Calculated properties

OF2 (space group P42/mnm) | LDA | calculated Eg: 0.63 eV
BaAlBr6 (space group Fm-3m), at 3 GPa | PBEsol | calculated Eg: 0.00 eV
fcc Ar, at 2 GPa | B1WC | calculated Eg: 10.49 eV; vs measured: Ar (Fm-3m) at ambient pressure: band gap = 14.2 eV (exciton series limit in absorption and reflection)
Ba2UNiO6 (space group Fm-3m) | PBEsol | ΘD (elastic): 368.1 K